{"compound": "Pb5CdS6", "space_group": "C2/m", "method": "HSE", "cell volume per atom [A^3/atom]": 25.6}
{"compound": "Ca6SnSiO2", "space_group": "Fm-3m", "method": "MS1", "cell volume per atom [A^3/atom]": 22.2}
{"compound": "tetragonal LaScPd2", "space_group": "P4/mmm, tetragonal", "method": "r²SCAN+SOC", "cell volume per atom [A^3/atom]": 21.0}
{"compound": "trigonal Ru2Ni2Cu", "space_group": "P-3m1, trigonal", "method": "HSE", "cell volume per atom [A^3/atom]": 12.1}
{"compound": "orthorhombic CuBi", "space_group": "Pmma, orthorhombic", "method": "rVV10", "cell volume per atom [A^3/atom]": 22.8}
{"compound": "WO3", "space_group": "P6322", "method": "MACE-MPA-0 (machine-learned potential)", "cell volume per atom [A^3/atom]": 12.3, "measured": "WO3 (P21/c): volume = 13.22 Å³/atom (diffraction)"}
{"compound": "orthorhombic Mg2InBi", "space_group": "Pmmn, orthorhombic", "method": "PET-OMAD-S (machine-learned potential)", "cell volume per atom [A^3/atom]": 24.6}
{"compound": "trigonal SrPbTe2", "space_group": "P-31m, trigonal", "method": "N12", "cell volume per atom [A^3/atom]": 35.9}
{"compound": "orthorhombic Si2Se", "space_group": "Cmcm, orthorhombic", "method": "DFT-LDA", "cell volume per atom [A^3/atom]": 21.8}
{"compound": "cubic Sc2Zr6SO", "space_group": "Fm-3m, cubic", "method": "MS-PBEl", "cell volume per atom [A^3/atom]": 21.1}
{"compound": "monoclinic BeZnS2", "space_group": "Cm, monoclinic", "method": "GGA-PBEsol", "cell volume per atom [A^3/atom]": 16.5}
{"compound": "monoclinic CaRhSn2", "space_group": "P21/m, monoclinic", "method": "HSE", "cell volume per atom [A^3/atom]": 22.0}
{"compound": "triclinic Cd4SiGe3P4As4", "space_group": "P1, triclinic", "method": "GGA-PBEsol", "cell volume per atom [A^3/atom]": 23.2}
{"compound": "Li3Al2GaO6", "space_group": "Cm", "method": "MS-PBEl", "cell volume per atom [A^3/atom]": 10.5}
{"compound": "EuCu2Ga2", "space_group": "P4/nmm", "method": "GGA-PBEsol", "cell volume per atom [A^3/atom]": 17.4}
{"compound": "rhombohedral LaCuO3", "method": "LDA+U", "cell volume per atom [A^3/atom]": 10.9, "measured": "volume = 11.54 Å³/atom (diffraction)"}
{"compound": "rhombohedral Pb2InGa3O8", "space_group": "R-3m, rhombohedral", "method": "HSE", "cell volume per atom [A^3/atom]": 13.2}
{"compound": "monoclinic MnFeAu4Pd3", "space_group": "Cm, monoclinic", "method": "GGA-PBEsol", "cell volume per atom [A^3/atom]": 15.3}
{"compound": "orthorhombic Al2Se2Te", "space_group": "Immm, orthorhombic", "method": "MACE-MPA-0 (machine-learned potential)", "cell volume per atom [A^3/atom]": 24.1}
{"compound": "tetragonal ZnLaSn", "space_group": "I4/mmm, tetragonal", "method": "PET-OMat-S (machine-learned potential)", "cell volume per atom [A^3/atom]": 26.8}
{"compound": "orthorhombic BaSrZn2O4", "space_group": "Amm2, orthorhombic", "method": "SevenNet-0 (machine-learned potential)", "cell volume per atom [A^3/atom]": 15.3}
{"compound": "RhSbSe4", "space_group": "C2/m", "method": "PET-MAD-S 1.6+D3(BJ) (machine-learned potential)", "cell volume per atom [A^3/atom]": 23.3}
{"compound": "MoPt3Cu2", "space_group": "P4/mmm", "method": "GGA-PBEsol", "cell volume per atom [A^3/atom]": 13.8}
{"compound": "monoclinic potassium hexafluoroarsenate(V)", "space_group": "C2/m, monoclinic", "method": "HSE", "cell volume per atom [A^3/atom]": 16.3, "measured": "KAsF6 (R-3): volume = 14.17 Å³/atom (291 K, diffraction)"}
{"compound": "Sc8Ru6CoRh", "space_group": "Cmmm", "method": "r²SCAN", "cell volume per atom [A^3/atom]": 16.2}
{"compound": "tetragonal ordered AlP0.5As0.5", "space_group": "I-42d, tetragonal", "method": "HSE", "cell volume per atom [A^3/atom]": 21.6}
{"compound": "orthorhombic ScCo2Zn", "space_group": "Cmcm, orthorhombic", "method": "BEEF-vdW", "remark": "doubtful", "cell volume per atom [A^3/atom]": 13.5}
{"compound": "monoclinic Bi2SSeTe", "space_group": "C2/m, monoclinic", "method": "r²SCAN+D3(BJ)", "cell volume per atom [A^3/atom]": 30.2}
{"compound": "bcc wolfram", "method": "GGA-PBEsol", "cell volume per atom [A^3/atom]": 15.7, "measured": "volume = 15.85 Å³/atom (298 K, diffraction)"}
{"compound": "Ti2RuCoSi2", "space_group": "Pmn21", "method": "r²SCAN", "cell volume per atom [A^3/atom]": 13.7}
{"compound": "monoclinic KGeF2Cl", "space_group": "P21/m, monoclinic", "method": "SevenNet-l3i5 (machine-learned potential)", "cell volume per atom [A^3/atom]": 23.0}
{"compound": "orthorhombic Y6Rh4Zn3Au3", "space_group": "Amm2, orthorhombic", "method": "r²SCAN", "cell volume per atom [A^3/atom]": 20.5}